Calculated properties

DFT-PBEsol predicts that B4PAsSb2 (Amm2, #38) (remark: doubtful) has a mean electronic relative permittivity of 10.99, a mean lattice thermal conductivity at 300 K of 163.8 W/(m K), a mean lattice thermal conductivity at 300 K with a single isotope of each element of 196.4 W/(m K) and a long-wavelength refractive index (mean over directions) of 3.315.
DFT-PBEsol predicts that cubic perovskite CsYbCl3 (Pm-3m, #221) (uniaxially strained by +1.6% along [110]) has a density of 4.591 g/cm³ and a mean transverse strain of -0.482 %.
DFT-r2SCAN predicts that PbLa2SnO6 (R3) has a lowest optical phonon at the zone centre (negative if imaginary) of 85.19 cm⁻¹.
DFT-r2SCAN gives TaPd2 (C2/m, #12) a volume of 15.5 Å³ per atom. As measured, TaPd2 (Immm) has a volume of 15.36 Å³/atom (diffraction).
DFT (LDA) gives Sc2AsSe (P4/mmm, #123) an elastic constant C13 of 27.63 GPa, an elastic constant C33 of 248.9 GPa, an elastic constant C44 of 44.27 GPa, a Poisson's ratio (Hill average) of 0.241, a longitudinal speed of sound in a polycrystal of 5.885 km/s and a transverse speed of sound in a polycrystal of 3.439 km/s.
optB88-vdW gives Au2SnSb (R-3m, #166) a volume of 24.7 Å³ per atom.
DFT-r2SCAN predicts that ordered NbGa0.5Al1.5 (R-3m, #166) has a density of states within about 0.2 eV of the Fermi level of 0.542 states/eV per atom.
DFT-r2SCAN predicts that VMo2NbC4 (Cmmm, #65) has a calculated band gap of 0.00 eV.